formula & space group & case & method & remark & result & experiment \\
\hline
ZrHf$_{2}$S$_{4}$Se$_{2}$ & - & 2D sheet & PBE & - & ionisation energy 6.01 eV & - \\
TiBa$_{3}$O$_{5}$ & I4/mcm & under biaxial strain of +1% in the (110) plane & vdW-DF2 & - & calculated energy gap 2.72 eV & - \\
InZn$_{2}$Mn$_{3}$ & P4/mmm & - & PBE & - & formation energy per atom 0.12 eV atom⁻¹ & - \\
CaBi2SnO6 & R-3 & -1.5% biaxial strain in the (0001) plane & SCAN & doubtful & hole conductivity effective mass (directional harmonic mean) 4.000 m0 & - \\
ordered In$_{0.5}$Ga$_{0.5}$N & R3m & - & RPBE & - & calculated energy gap 0.31 eV & In0.5Ga0.5N (alloy, wurtzite, P63mc): band gap 1.75 eV (film, 295 K, optical absorption) \\
ordered In$_{0.5}$Ga$_{0.5}$P$_{0.5}$As$_{0.5}$ & R3m & under biaxial strain of +1.5% in the (0001) plane & PET-MAD-S 1.6 (machine-learned potential) & without LO-TO splitting & highest optical phonon frequency at Γ 316 cm-1 & - \\
ordered W$_{0.5}$Mo$_{0.5}$N & Imm2 & -1.2% [010] uniaxial strain & PBE & - & density of states within about 0.4 eV of the Fermi energy 0.548 states/eV per atom; ΔE vs. the undeformed cell 2.618 meV atom⁻¹; uniaxial stress (+ tensile, − compressive) -6.811 GPa & - \\
ordered Mg$_{0.5}$Zn$_{0.5}$O & P4/mmm & - & PBEsol & - & mean atomic volume 9.6 Å3/atom & - \\
macedonite (lead titanium oxide) & - & under biaxial strain of +1.5% in the (100) plane & GW (G₀W₀@PBE) & - & calculated energy gap 3.46 eV & - \\
Mo$_{5}$ZrN$_{6}$ & C2/m & under biaxial strain of -0.8% in the (001) plane & r²SCAN & - & longest center-to-vertex distance in the N coordination polyhedron 2.272 angstrom; strain component in the direction normal to (001) 0.458 % & - \\
Mg5HgS6 & P3m1 & - & PET-OMat-S (machine-learned potential) & without LO-TO splitting & highest optical phonon frequency at Γ 381 cm-1 & - \\
Hg4Te3Se & P-43m & - & PBE & doubtful & aggregate compressional wave velocity V$_{P}$ 2.588 km s⁻¹; speed of sound (shear waves, polycrystal) 1.188 km s⁻¹; Debye temperature from elastic constants 121.5 K & - \\
B2 TiPd & - & - & rSCAN & doubtful: it includes the strain energy of another functional's geometry & formation energy per atom -0.46 eV atom⁻¹ & - \\
β-MoGe2 & I4/mmm & -1% biaxial strain in the (001) plane & PET-MAD-S 1.6 (machine-learned potential) & - & mean atomic volume 14.8 Å3/atom & unstrained MoGe2 (Pnma): volume 15.65 Å³/atom (diffraction) \\
CdZnSe2 & R3m & - & PBE & - & a 4.203 angstrom; c-axis lattice parameter 20.76 angstrom; ρ 5.267 g/cc; average nearest-neighbor distance 2.531 angstrom & - \\
hexagonal tungsten silicide & P6$_{2}$22 & - & r²SCAN & - & lowest q = 0 optical phonon frequency ν$_{opt}$ (minus sign if imaginary) 161.5 cm-1 & - \\